| Compound | Space group | Case | Method | V/N [A^3/atom] | experiment |
|---|---|---|---|---|---|
| C1 Ta1 Ti1 | P21/m, monoclinic | - | HSE06 | 13.4 | - |
| As4 Ge1 Mg2 Sn1 | I-4, tetragonal | - | LDA | 25.4 | - |
| Lu1 Nb1 O4 | Cmc21, orthorhombic | - | HSE06 | 13.0 | - |
| RbPSSe2 | Immm | - | r2SCAN+SOC | 31.0 | - |
| Ge1 Li2 O3 | Cmc21, orthorhombic | - | rigid-ion Morse (force field) | 11.0 | volume = 10.66 Å³/atom (diffraction) |
| Ag1 Ba1 Ga3 | I4mm, tetragonal | +0.8% (001) biaxial strain | HSE06 | 23.5 | - |
| Ca3 O7 Sc2 | I4/mmm, tetragonal | - | PBEsol | 13.3 | - |
| C3 Hf1 Ti2 | P3m1, trigonal | - | PBEsol | 13.8 | - |
| Cl6 Cs1 Na2 Rh1 | R-3, rhombohedral | - | PBEsol | 30.2 | - |
| C1 O2 | Pnma, orthorhombic | - | PET-OMAD-S+D3(BJ) (machine-learned potential) | 15.2 | C1 O2 (Pa-3): volume = 14.82 Å³/atom (150 K, diffraction) |
| Ge3 Pd4 Pt2 | Amm2, orthorhombic | - | BEEF-vdW | 15.9 | - |
| Cu1 Hg1 In1 Te3 | P1, triclinic | - | MACE-MPA-0 (machine-learned potential) | 33.2 | - |